Computed values

crystal	symmetry	system	expt.	functional	remark	result
ZrTiMo4N6	P-3m1	-	-	PW91	-	volume per atom 10.4 Å³/atom
ordered Ga₀.₅Al₀.₅N	P3m1	(0001)-plane biaxial strain: +2%, cell clamped out of plane	-	PBE+D3(BJ)	-	calculated energy gap 2.35 eV
Al₄Ga₂Pt₆Eu	Immm	-	-	PBE+U	-	volume per atom 16.9 Å³/atom
VWS₂Te₂	P3m1	biaxial ε_∥ = +4.5%, (0001) plane	-	PBE+D3(BJ)	-	volume per atom 21.6 Å³/atom
LuCsC₂O₆	C2/c	-1% strain applied along the [100] axis	-	r2SCAN	-	E(ε) − E(0) 0.281 meV/atom; uniaxial stress (+ tensile, − compressive) -0.373 GPa
diamond cubic Si	Fd3̄m	-	Poisson's ratio 0.22 (polycrystal, polysilicon), Knoop hardness 1150 kgf/mm² (diamond, 300 K), longitudinal speed of sound 8.47 km/s, transverse speed of sound 5.34 km/s, Debye temperature 645 K (diamond, 300 K)	rSCAN	-	ν_H 0.211; Vickers hardness H_V from an empirical formula 10.53 GPa; speed of sound (longitudinal, polycrystalline) 9.047 km s⁻¹; shear sound speed (polycrystalline) 5.478 km s⁻¹; Debye temperature Θ_D from the average sound velocity 663.2 K
LaCo3Si2	P6/mmm	-	-	LAK	doubtful: it includes the strain energy of another functional's geometry	E_f -0.28 eV atom⁻¹
Pd₂BaP₂	P4/mmm	pressurized to 1 GPa	-	PBE	without LO-TO splitting	highest optical phonon frequency at Γ 324 1/cm
Al₂InSc₃N₆	Cm	-	-	r²SCAN+D3(BJ)	-	calculated energy gap 1.61 eV
ZnSiO₃	C2/m	uniaxially strained by -2.25% along [010], zero transverse strain	-	PET-OMat-S (machine-learned potential)	-	E(ε) − E(0) 5.669 meV/atom; uniaxial stress (+ tensile, − compressive) -8.370 GPa
tetragonal GeO₂	-	pressurized to 5 GPa	GeO2 (P42/mnm) at ambient pressure: volume 9.22 Å³/atom (diffraction)	LDA	-	volume per atom 9.1 Å³/atom
NdLaB₄C₄	P4/m	-	-	PBEsol	-	calculated energy gap 0.00 eV
double perovskite IrCaBa₂O₆	-	-	volume 14.63 Å³/atom (298 K, diffraction)	PBE	not the ground state	volume per atom 15.1 Å³/atom
NbTa₂HfC₄	R3m	-	-	MACE-MPA-0 (machine-learned potential)	-	B_0 344 GPa
RuHfBa₂O₆	Fm3̄m	-0.75% strain applied along the [001] axis	-	MACE-MPA-0 (machine-learned potential)	-	volume per atom 14.0 Å³/atom
VAg₃O₄	C2/c	biaxial ε_∥ = +3%, (001) plane	unstrained VAg3O4 (C2/c): volume 14.58 Å³/atom (100 K, diffraction)	revTPSS	-	volume per atom 14.6 Å³/atom